Simulation summary

HSE run on SrAgTaS4 in P21/m (remark: doubtful: it relaxed to a cell whose proportions differ from the given one's by over 8%) finished: volume per atom = 26.9 Å³ per atom
r²SCAN+rVV10 run on CrGaSe₃ in Cmc2₁ finished: volume per atom = 22.4 Å³ per atom; vs measured: CrGaSe3 (Pnma): volume = 23.41 Å³/atom (diffraction)
PET-OMat-S+D3(BJ) (machine-learned potential) run on In2GaTeSe2 in Cm finished: volume per atom = 29.6 Å³ per atom
HSE run on Rh₂As₂TeSe in P2₁ finished: volume per atom = 18.5 Å³ per atom
r²SCAN run on MgHf4Zn5 in P4/mmm finished: volume per atom = 17.6 Å³ per atom
r²SCAN run on HfMoO₅ in C2/c finished: volume per atom = 16.2 Å³ per atom
GGA-PBEsol run on TaNiCu in P6̄m2 finished: volume per atom = 13.0 Å³ per atom
GGA-PBEsol run on zinc telluride in C222 finished: volume per atom = 25.0 Å³ per atom; vs measured: ZnTe (F-43m): volume = 28.22 Å³/atom (diffraction)
r²SCAN run on lithium thiogallate in I4̄2d finished: volume per atom = 19.9 Å³ per atom; vs measured: LiGaS2 (Pna21): volume = 19.90 Å³/atom (diffraction)
GGA-PBEsol run on Nb2Mo2WAl in Cm finished: volume per atom = 16.1 Å³ per atom
PBEsol+D3 run on Mg₃Zn₃SeO₅ in R32 finished: volume per atom = 12.9 Å³ per atom
GGA-PBEsol run on cesium tetrabromogallate in Pnma finished: volume per atom = 37.5 Å³ per atom
PET-MAD-S 1.6 (machine-learned potential) run on LaAuSn in F4̄3m finished: volume per atom = 28.2 Å³ per atom
DFT-LDA run on PtCoNi2Si2 in P4mm finished: volume per atom = 11.6 Å³ per atom
GGA-PBEsol run on ZnHfO₃ in R3c finished: volume per atom = 11.4 Å³ per atom
r²SCAN run on B2 iron monosilicide finished: volume per atom = 10.1 Å³ per atom